Simulation summary

According to DFT (LDA), GaAs has a theoretical widest gap near the Fermi level of 0.300 eV and a theoretical gap between filled and empty levels of 0.300 eV. As measured, it has a band gap of 1.42 eV (sphalerite, 298 K).

According to DFT-HSE06, orthorhombic Ca2PtO4 (Cmmm) has a theoretical widest gap near the Fermi level of 3.096 eV and a theoretical gap between filled and empty levels of 3.096 eV.

According to DFT-r2SCAN, neutral In_P (site 5 of 5) in monoclinic In2Al3P5 (Cm) (30-atom supercell, elemental reference states) has a formation energy of 4.21 eV.

At the r2SCAN+rVV10 level, monoclinic Rb4K2Fe2O5 (Cm) shows a largest spin moment on one atom of 3.241 μB.

According to DFT-r2SCAN, Na_Mg in pyrite-type MgO2 (1 out of 16) has a net spin moment of the cell of 1 μB and a largest spin moment on one atom of 0.061 μB.

At the DFT-HSE06 level, the (100) surface of CaMg5La2 (I4/mmm) (9.9 Å film) (remark: doubtful: the cells may differ in a second way, such as a distortion that only some of them made, so their differences needn't come from the stated change) shows a density of states within about 0.2 eV of the Fermi level of 0.828 states/eV per atom.

At the DFT-PBEsol level, rhombohedral TiTaV2O6 (R3) shows a density of states within about 0.4 eV of the Fermi level of 0.479 states/eV per atom, a spin polarisation near the Fermi level of 34.33 % and a largest spin moment on one atom of 1.378 μB.

At the PET-MAD-S 1.6 (machine-learned potential) level, tetragonal BaAg2Zn2 (I4/mmm) shows a lowest optical phonon at the zone centre (negative if imaginary) of 51.42 cm⁻¹.

At the PBEsol+DMFT level, Mg2PbMnO6 (R3) shows a largest lasting moment of a d shell in the paramagnet of 2.974 μB and a largest instantaneous moment of a d shell of 3.181 μB.

At the rev-vdW-DF2 level, monoclinic ZrNbSn2Te8 (Pm) shows a formation energy of -0.35 eV/atom.

At the DFT-PBEsol level, orthorhombic Co3B (Pnma) shows a density of states within about 0.4 eV of the Fermi level of 1.056 states/eV per atom, a spin polarisation near the Fermi level of -54.24 % and a largest spin moment on one atom of 1.212 μB. When Co3B (Pnma) is measured, the ordered moment is 1.116 μB (for Co, saturation magnetization).

At the DFT-HSE06 level, orthorhombic CsCaI3 (Cmcm) shows a lattice constant a of 4.687 Å, a lattice constant b of 16.16 Å and a lattice constant c of 12.04 Å.